Q: What does r2SCAN meta-GGA give for the (100) monoclinic Sc2Al3Ge2 surface (C2/m) (9.6 Å film)?
A: The E_surf is 1.27 J m⁻².

Q: What does r2SCAN meta-GGA give for a neutral missing Pd atom (VPd) in tetragonal ScPdAuAg (I-4m2) (32-atom cell)?
A: The mean outward NN displacement Δr around the defect is -0.022 Å and the maximum host-atom displacement is 0.044 Å.

Task: estimate the DFT (PBEsol) result for cubic VGa4 (Im-3m).
Answer: formation energy per atom -0.07 eV atom⁻¹

Q: What does AM05 give for the (11-20) rhombohedral CoPt2Cu surface (R3m) (8.0 Å film) (remark: doubtful: it includes the strain energy of another functional's geometry)?
A: The E_surf is 2.52 J m⁻².

Task: estimate the r2SCAN+D3(BJ) result for Sc4PdIn3 (P4/mmm).
Answer: calculated band-gap energy 0.00 eV

Q: What does DFT (PBEsol) give for the (100) tetragonal EuZnSbF surface (P4/nmm) (8.5 Å film)?
A: The E_surf is 0.63 J m⁻².

Task: estimate the SevenNet-l3i5 (machine-learned potential) result for Cu4AlGa3O8 (C2/m).
Answer: transverse elastic wave velocity in the polycrystal 3.172 km/s and θD^el 475.6 K

Task: estimate the SevenNet-0 (machine-learned potential) result for trigonal DyAl2Si2 (P-3m1) (remark: not the ground state).
Answer: average volume per atom 20.1 Å^3/atom
Experimentally, DyAl2Si2 (P-3m1) has a volume of 19.93 Å³/atom (diffraction).